Calculated properties

| Formula | Space group | System | lab value | Functional | Remark | Result |
|---|---|---|---|---|---|---|
| spinel Ag2MoO4 | - | - | highest zone-centre phonon = 872 cm⁻¹ (powder, 295 K, micro-Raman) | r²SCAN+D4 | without LO-TO splitting | highest Γ-point phonon frequency 869 cm^-1 |
| trirutile ZnSb2O6 | - | r2SCAN-optimized structure | optical gap = 3.38 eV (the weak onset of a forbidden direct transition, at an unstated temperature, from a Tauc plot, on a single crystal) | HSE06 with spin-orbit coupling | - | calculated smallest direct gap 2.77 eV |
| CsInCl3 | No. 87 | - | optical gap = 3.0 eV (charge-ordered distorted double perovskite, 300 K, optical absorbance) | HSE06+D3 | - | calculated smallest direct gap 2.82 eV |
| K3GdF6 | No. 14 | - | - | vdW-DF3-opt2 | - | magnetic moment per atom 0.7 μB/atom |
| Cr2GaC | P63/mmc | - | - | AM05 | - | mean atomic volume 11 Å³ per atom |
| MAX-phase Ti2AlN | - | - | - | optB88-vdW | - | c33 284 GPa; c44 125 GPa; c66 119 GPa |
| tetragonal FeTe | No. 129 | - | - | DFT-PBEsol | - | magnetic moment per atom 1.0 μB/atom |
| YbFe2O4 | R-3m | - | - | DFT-PBE | - | longitudinal acoustic velocity (vL) 5.57 km/s; transverse sound velocity vt 2.71 km/s; Debye temperature 389 K |
| C15 ZrFe2 | - | - | formation enthalpy = -75 kJ/mol | BLYP | - | E_form -0.3 eV/atom |
| pyrochlore La2Hf2O7 | Fd-3m | - | - | PBE0 | the highest polar mode's | long-wavelength transverse optical (TO) phonon frequency 500 cm^-1 |
| Ca2N | R-3m | - | - | DFT-PBE | - | E_form -0.7 eV/atom |
| LiBa4Ta3O12 | P63mc | - | - | r²SCANh | of the electrons alone, at long wavelengths | index of refraction (n) 2.04; birefringence 0.0590 |
| rock-salt NaF | Fm-3m | - | highest zone-centre phonon = 250.5 cm⁻¹ | r²SCAN+D4 | without LO-TO splitting | highest Γ-point phonon frequency 265 cm^-1 |
| α-TeO2 | No. 92 | - | refractive index = 2.26 (at 633 nm), size of the birefringence = 0.16 (paratellurite, single crystal, at 589 nm) | HSEsol | of the electrons alone, at long wavelengths | index of refraction (n) 2.20; birefringence 0.130 |
| KAg2SbS4 | No. 121 | - | volume = 25.01 Å³/atom (diffraction) | rVV10 | - | mean atomic volume 26 Å³ per atom |
| triclinic CuWO4 | - | - | - | r²SCAN0 | - | shear modulus of a randomly oriented polycrystal 62.5 GPa; E_iso 162 GPa; isotropic Poisson's ratio 0.294; c11 216 GPa; c12 118 GPa; c13 116 GPa |